Simulation summary

A15 HgZr3 | DFT-PBEsol | a-axis length 5.518 Å | theoretical density 9.377 g/cc | nearest-neighbor distance averaged over all atoms 2.840 Å | average distance from Zr to its 14 nearest neighbors 3.206 Å [lab value: a = 5.56 Å (diffraction)]